crystal & symmetry & system & theory & remark & result & experimental value \\
\hline
orthorhombic SrTeO4 & Pbcn & - & a fit to the RPA's screening (on r²SCAN's bands) & - & inverse range of the screening 1.37 Å⁻¹ & - \\
orthorhombic Mg5Pd6Bi(010) surface & Cmmm & - & DFT (r2SCAN) & on the MgPd side of (010), S next to Mg and Pd, H to Pd & barrier to splitting adsorbed H2S in r2SCAN 0.09 eV; energy of H2S's fragments side by side in r2SCAN -1.47 eV; transition-state energy for splitting H2S in r2SCAN -0.256 eV & - \\
cubic Tb4PtGa12 & Im-3m & - & DFT (r2SCAN) & - & energy of formation -0.69 eV per atom & - \\
tetragonal Hf4ZrN5(310) surface & I4/m & - & DFT-PBEsol & - & surface energy 1.67 J/m² & - \\
cubic ThB6 & Pm-3m & - & DFT (r2SCAN) & - & shear modulus 127 GPa; Young's modulus 315 GPa & - \\
LaTa2Ir2 & I4/mmm & (001) surface & DFT (r2SCAN) & - & surface energy 1.64 J/m² & - \\
cubic BaPtSn & P213 & neutral Ba-site vacancy & DFT (r2SCAN) & - & change of the net moment by a vacancy 0.00 μB & - \\
InGeSe3 & P-31m & neutral Se vacancy, Se-rich & r²SCAN+rVV10 & - & defect formation energy 1.57 eV & - \\
monoclinic Ba7Sr8NiO16 & C2/m & - & DFT (r2SCAN) & the magnetic order is undecided & largest atomic moment 1.65 μB; magnetisation 0.04 T; lead of parallel spins over the best other order 0.0 meV per magnetic atom & - \\
tetragonal Ti3PdAl4 & P4/mmm & - & DFT (r2SCAN) & - & density 4.75 g/cm³; energy above competing phases 19 meV/atom; cohesive energy 4.63 eV/atom; states at Fermi level 0.62 per eV per atom & - \\
rhombohedral Y16Hf15MoO56 & R-3m & - & DFT (r2SCAN) & the magnetic order is undecided & net moment 0.02 μB per atom & - \\
tetragonal AgCuCdSiS4 & I-4 & - & hybrid DFT (HSE06) & - & calculated least direct gap 2.15 eV & - \\
BaGa(BO3)F2 & P63/m & - & DFT (r2SCAN) & - & volume 12.4 Å³ per atom & volume 12.54 Å³/atom (diffraction) \\
delta-HfN(100) surface & - & - & the study of adsorption in HSE06 (starting from r²SCAN's structures) & - & adsorption energy of CO by HSE06 -1.088 eV & - \\
orthorhombic Sc2ZrO(021) surface & Cmmm & - & r²SCAN+rVV10 & - & work function 3.26 eV & - \\
rhombohedral Mn2FeTaO6 & R3 & - & r²SCAN+U & - & largest atomic moment 4.18 μB; magnetisation 0.00 T; lead of parallel spins over the best other order -64 meV per magnetic atom & - \\